Simulation summary

| Compound | Space group | System | Theory | Remark | Result | measured |
|---|---|---|---|---|---|---|
| Mn3CuAu2Sn2 | Amm2 | +2% uniaxial strain along [100] | rSCAN | - | DOS within ~0.2 eV of E_F 0.510 states/eV per atom; near-E_F spin polarization -41.46 %; largest single-site spin moment (m_max) 3.782 μB | - |
| Ga3In5Ir4 | P-43m | - | PBEsol | - | ΔH_f -0.17 eV per atom | - |
| Cs2NaAuCl6 | I4/mmm | +1.2% biaxial strain in the (110) plane | PBE | doubtful | harmonic mean of the directional hole effective masses 2.447 m0 | - |
| AlInSb2 | P3m1 | - | PW91 | - | calculated VBM–CBM gap 0.41 eV | - |
| Mg2KRbF6 | P4/mmm | biaxially strained by -0.8% in the (001) plane | HSE06@PBE | - | calculated smallest direct gap 9.847 eV | - |
| MnMo | Cmmm | - | LAK | doubtful | DOS within ~0.2 eV of E_F 0.906 states/eV per atom; avg. Fermi velocity v_F 4.707 10⁵ m/s; near-E_F spin polarization -11.30 %; largest single-site spin moment (m_max) 2.983 μB | - |
| Sr3MnGe5O14 | P321 | - | PBE+U | - | net magnetization 0.22 μ_B/atom | - |
| Ga3AlO6 | Cm | - | AM05 | - | calculated VBM–CBM gap 2.43 eV | Al0.5Ga1.5O3 (alloy, monoclinic beta, C2/m): band gap 5.15 eV (film, XPS energy loss onset) |
| TiK2Cl4Br2 | Imm2 | - | PBE | doubtful: it includes the strain energy of another functional's geometry | ΔH_f -1.73 eV per atom | - |
| RuIr3O8 | R-3 | +2% biaxial strain in the (11-20) plane | MACE-MPA-0 (machine-learned potential) | - | mean atomic volume 10.4 Å^3/atom | - |
| natisite-type TiLi2SiO5 | - | (001) plane strained biaxially by +1.5%, remaining dimensions unchanged | PBEsol | - | calculated VBM–CBM gap 3.25 eV | - |
| SnCO4 | P2_1 | - | PBEsol | - | CBM effective mass 0.46 m0 | - |